DFT results

silicon-XII; SCC-DFTB (tight binding); volume: 18.2 A^3/atom; vs experiment: Si (Fd-3m): volume = 20.02 Å³/atom (diffraction)
cubic NaHg₂ (space group Fd3̄m, No. 227), on the lattice of NaAg2; GGA-PBEsol; average nearest-neighbor distance ⟨dNN⟩: 2.934 angstrom; Hg-site bond length averaged over the 6 nearest neighbours: 2.775 angstrom
tetragonal MgLaLuO₄ (space group I4mm, No. 107), at 6 GPa; GGA-PBEsol; CBM effective mass: 0.52 m0
TiTaO4 (space group I41md); GGA-PBEsol; density of states within about 0.4 eV of the Fermi energy: 0.519 states/eV per atom; spin polarization P close to the Fermi level: 35.71 %; largest local magnetic moment (spin contribution): 0.508 Bohr magnetons